First-principles data

Crystal  Space group  System  Functional  Remark  Calculated least direct gap [eV]  experiment
alpha-FeP4  P21/c  on the r2SCAN structure  evGW0  -  1.26  band gap = 0.32 eV (monoclinic, 300 K, thermal gap, twice the resistivity activation energy, resistivity vs temperature)
1T-zirconium(IV) selenide  -  geometry: r2SCAN-rVV10  HLE17  -  1.23  smallest direct gap = 1.61 eV
CsCl-type caesium auride  Pm-3m, no. 221  at the r2SCAN geometry  B3LYP  -  2.45  -
lillianite Pb3Bi2S6  -  -  HSEsol  -  1.04  -
alpha-caesium chloride  -  geometry: r2SCAN-rVV10  mBJ  -  6.73  band gap = 8.3 eV
vacancy-ordered double perovskite Rb2TeBr6  Fm-3m  -  revPBE+D3  -  2.22  -
akimotoite (MgSiO3)  R-3  -  HSE06  -  8.30  MgSiO3 (enstatite, Pbca): band gap = 8.8 eV (300 K, normal-incidence specular reflectance)
paraelectric antimony sulfide iodide  Pnma, no. 62  geometry: r2SCAN-rVV10  HLE17  -  2.05  smallest direct gap = 1.88 eV (paraelectric, along c, 298 K, E parallel to c, absorption edge)
TbInO3  P63cm  on the r2SCAN structure  DD-RSH-CAM  4f levels left out  5.00  -
defect chalcopyrite mercury indium selenide  -  geometry: r2SCAN-rVV10  QSGW  -  1.97  band gap = 1.58 eV (experimental column of Table 2)
dilead trioxide (Pb2O3)  P21/c, no. 14  at the r2SCAN geometry  QSGW with the vertex  -  2.67  -
thallium tetrathiophosphate (Tl3PS4)  Pnma, no. 62  -  rev-vdW-DF2  -  1.91  band gap = 2.0 eV (from S K emission and absorption edges, error 0.2 eV, X-ray emission and absorption)
BiNbO4  Pnna  -  HSE06, corrected for spin-orbit coupling  -  4.30  BiNbO4 (P-1): optical gap = 3.36 eV (at an unstated temperature, by diffuse reflectance, on a polycrystal)
lithium trihydrogen selenite (Li(H2SeO3)(HSeO3))  Pc, no. 7  at the r2SCAN geometry  r2SCANh  -  5.72  optical gap = 4.9 eV (single crystal, 293 K, optical absorption edge)
half-Heusler yttrium platinum antimonide  -  -  r2SCAN  -  0.45  band gap = 0.16 eV (high-temperature resistivity)
B20 RuGe  -  -  r2SCAN+D3  -  0.31  band gap = 0.15 eV (B20 cubic, ceramic, electrical resistivity)
2H-zinc(II) sulfide  -  at the r2SCAN geometry  r2SCANh  -  3.45  band gap = 3.91 eV (2H, 2 K, gap at Gamma)
olivine-type cadmium orthogermanate  -  at the r2SCAN geometry  DD-r2SCANH with spin-orbit coupling  -  3.97  -
AgBiP2Se6  R-3, no. 148  -  PBE0  -  3.09  smallest direct gap = 1.67 eV (at 20 K, by thermoreflectance, on a thin flake)
sodium octaborate (Na2B8O13)  P21/c, no. 14  -  r2SCANh  -  7.09  -
caesium sulphate (Cs2SO4)  Pnma, no. 62  -  PBE+D3  -  5.27  -
Ba3Tb2P4S16  Pbcn, no. 60  -  r2SCANh  4f levels left out  3.40  -
KEuGeS4  P21, no. 4  -  HSE06  -  1.01  band gap = 1.71 eV (monoclinic)
kesterite CZGS  I-4, no. 82  -  revTPSS  -  0.69  band gap = 2.25 eV (single crystal, spectroscopic ellipsometry at room temperature)